DFT results

crystal & space group & case & method & result & lab value \\
\hline
Mg3Sb2 & P-3m1 & temperature: 300 & Boltzmann equation in PET-MAD, on a structure that the potential relaxed and DFT didn't & average lattice thermal conductivity at 300 K from the Boltzmann transport equation with a machine-learned potential 1.36 W/m·K; κ$_{ph}$ at 300 K along the most thermally conductive direction, from the BTE using a machine learning potential (MLP) 1.52 W/m·K; smallest principal value of the MLIP-based BTE lattice thermal conductivity tensor at 300 K 1.28 W/m·K; MLIP-based Boltzmann-transport lattice thermal conductivity anisotropy (highest/lowest direction) at 300 K 1.19; mean lattice contribution to the thermal conductivity at 300 K with all elements monoisotopic (Boltzmann equation, machine-learnt potential) 1.37 W/m·K; mean relative phonon linewidth at 300 K (BTE, machine-learning potential) 6.31 % & thermal conductivity 1.4 W/(m K) (300 K) \\
Pb4Sn2TaAsO13 & Pmn21 & - & DFT (r2SCAN) & magnetization M 0.00 Bohr magnetons per atom & - \\
Fe$_6$GeTe$_4$Se$_4$ & C222, No. 21 & - & DFT (r2SCAN) & calculated minimum direct band gap 0.34 eV & - \\
Al2Ti6N9H2 & P-3m1 & - & DFT (r2SCAN) & enthalpy of formation -1.59 eV atom⁻¹ & - \\
Nb & - & - & DFT (r2SCAN) & mean atomic volume 18.0 Å3/atom & volume 18.56 Å³/atom (diffraction) \\
ZnRuO$_4$ & P2/c, No. 13 & (101) facet & DFT (r2SCAN) & surface formation energy 0.67 J/m^2 & - \\
patronite VS$_4$ & - & - & Boltzmann equation in r2SCAN+rVV10 & wave-like tunneling fraction of the lattice thermal conductivity at 300 K from the Boltzmann transport equation with r2SCAN 3.00 %; mean relative phonon linewidth at 300 K (BTE, r2SCAN) 1.10 % & - \\
Ba6CoSc2Ta3O18 & R-3m & - & r2SCAN with spin-orbit coupling & r²SCAN spin-splitting energy ΔE at the VBM 0.000 meV; VBM k-linear spin-splitting strength (r2SCAN+SOC) 0.00 eV Å; relative weight of the Rashba component in the r2SCAN valence-band-edge spin texture 0.00 %; conduction-band-edge spin splitting calculated with r²SCAN 0.000 meV; linear spin-splitting coefficient at the conduction band minimum (r2SCAN) 0.00 eV Å & - \\